Computed values

crystal & space group & system & functional & remark & result & lab value \\
\hline
hafnium niobium titanium oxide (HfNbTi$_{2}$O$_{8}$) & Pmmm, #47 & +1% biaxial strain in the (100) plane & DFT (PBE) & - & total magnetic moment per atom 0.03 μ_B/atom & - \\
Al$_{3}$In$_{2}$P$_{2}$As$_{3}$ & Imm2, #44 & - & revPBE+D3(BJ) & - & theoretical E$_{g}$ (direct) 1.426 eV & - \\
klockmannite CuSe & - & +0.75% biaxial strain in the (0001) plane & MACE-MPA-0 (machine-learned potential) & - & E$_{strained}$ − E$_{unstrained}$ 1.126 meV per atom; average in-plane normal stress (+ tensile, − compressive) 1.155 GPa & - \\
gallium aluminum phosphide (GaAlP$_{2}$) & R3m, #160 & on the lattice of GaAlAs2 & PBE+D3(BJ) & without LO-TO splitting & highest phonon wavenumber at q = 0 (without LO–TO splitting) 381 cm-1 & - \\
aluminum nitride (AlN) & - & +0.75% shear strain between [0001] and [1-100] & hybrid DFT (HSE06) & - & theoretical E$_{g}$ (direct) 5.701 eV & unstrained AlN (2H, P63mc): band gap = 6.2 eV (direct) \\
tin germanide (SnGe$_{3}$) & P-3m1, #164 & +4.5% biaxial strain in the (0001) plane, other dimensions held & GFN1-xTB (tight binding) & - & E$_{strained}$ − E$_{unstrained}$ 40.13 meV per atom; average in-plane normal stress (+ tensile, − compressive) 4.771 GPa & - \\
La2Sn2O7 & Fd-3m & -3% biaxial strain in the (001) plane & DFT (PBEsol) & - & mean atomic volume 13.5 Å3/atom & - \\
ScYAl2O6 & P4/mmm & - & MACE-MPA-0 (machine-learned potential) & without LO-TO splitting & highest phonon wavenumber at q = 0 (without LO–TO splitting) 841 cm-1 & - \\
InGaPSb & P3m1 & - & PET-OMat-S (machine-learned potential) & without LO-TO splitting & highest phonon wavenumber at q = 0 (without LO–TO splitting) 309 cm-1 & - \\
W-Mo compound WMo & Imma, #74 & started as C2/m & DFT (PBEsol) & - & D$_{calc}$ 14.98 g cm⁻³; average distance from each atom to its closest neighbor 2.718 Å; a 3.138 Å; unit-cell edge length b 4.448 Å; cell length c 8.887 Å; smallest separation between any tungsten atom and another atom 2.718 Å & - \\
β-Ge3N4 & P63/m & +1.6% uniaxial strain along [0001] & DFT (PBE) & - & a 8.104 Å; cell length c 3.164 Å; D$_{calc}$ 5.056 g cm⁻³; average distance from each atom to its closest neighbor 1.857 Å; distance from nitrogen to the closest atom in its first coordination shell 1.852 Å; distance from N to its farthest first-shell neighbor 1.869 Å & unstrained Ge3N4 (phase not stated): density = 5.25 g/cm³ (300 K); unstrained Ge3N4 (β, P63/m): a = 8.038, c = 3.074 Å \\
calcium titanium tin oxide (Ca$_{2}$TiSnO$_{6}$) & Pmm2, #25 & - & MACE-MPA-0 (machine-learned potential) & - & lowest Γ-point phonon frequency excluding acoustic modes (imaginary reported as negative) 54.97 cm-1 & - \\
W-Ag compound W$_{3}$Ag & Cmmm, #65 & at 3 GPa & revPBE & - & N(E) within ~0.2 eV of E$_{F}$ 0.598 states/eV per atom; mean Fermi speed 5.478 10⁵ m/s & - \\
LiCl & P63mc & - & PET-OMat-S (machine-learned potential) & - & mean atomic volume 20.9 Å3/atom & LiCl (Fm-3m): volume = 17.00 Å³/atom (diffraction) \\
niobium molybdenum nitride (NbMoN$_{2}$) & P-3m1, #164 & +2.4% biaxial strain in the (10-10) plane & rev-vdW-DF2 & - & N(E) within ~0.2 eV of E$_{F}$ 0.442 states/eV per atom; mean Fermi speed 5.373 10⁵ m/s & - \\
ruthenium vanadium oxide (RuVO$_{4}$) & Cmmm, #65 & - & DFT (PBEsol) & - & a 6.520 Å; unit-cell edge length b 6.621 Å; cell length c 2.749 Å; D$_{calc}$ 6.047 g cm⁻³; average distance from each atom to its closest neighbor 1.901 Å; distance from vanadium to the closest atom in its first coordination shell 1.887 Å & - \\